Li4NCl (R-3m): calculated and measured properties

Lattice constant a
- calculated, GGA-PBEsol: 3.612 Å
- expt.: 3.662 Å (powder)
- expt.: 3.661 Å (powder X-ray diffraction)

Lattice constant c
- calculated, GGA-PBEsol: 19.63 Å
- expt.: 19.743 Å (powder X-ray diffraction)
- expt.: 19.772 Å (powder)